First-principles data

zirconium titanium oxide Zr₃TiO₈ (I4̄2m), Hf_Zr (8-fold site), 1 in 12
functional: r2SCAN
calculated maximum bandgap in the neighbourhood of the Fermi energy: 3.838 eV
calculated energy of the lowest unoccupied state relative to the highest occupied state: 3.838 eV

cesium rubidium hydride CsRbH₂ (P4/mmm)
functional: PBEsol
calculated density: 3.197 g/cm3
mean nearest-neighbour (NN) spacing: 3.055 Å
avg. distance from Rb to its 6 NNs: 3.059 Å
avg. distance from Cs to its 6 NNs: 3.059 Å

PbSiGe2 (Cm)
functional: PBE
formation energy: 0.19 eV per atom

potassium yttrium sulfide KYS₂ (R3̄m), Cl_S, 1 in 26
functional: PBE
calculated maximum bandgap in the neighbourhood of the Fermi energy: 2.409 eV
calculated energy of the lowest unoccupied state relative to the highest occupied state: 0.000 eV
expt.: KYS2 (R-3m): band gap 4.01 eV (doped, band edge in photoluminescence excitation)

tungsten molybdenum oxide WMoO₄ (Cm)
functional: PBE
calculated electronic band gap: 0.81 eV

hafnium tin oxide HfSnO₄ (I4₁md), (110) facet, 9.6 Å film
functional: PBE
electron affinity (EA): 5.35 eV

pyrite-type SnO₂
functional: r2SCAN+rVV10
bulk modulus: 237 GPa
expt.: bulk modulus 307 GPa (powder, diamond-anvil X-ray diffraction)

yttrium tantalum niobium oxide Y₆TaNbO₁₄ (C2/m)
functional: PBE
mean atomic volume: 13.4 Å³ per atom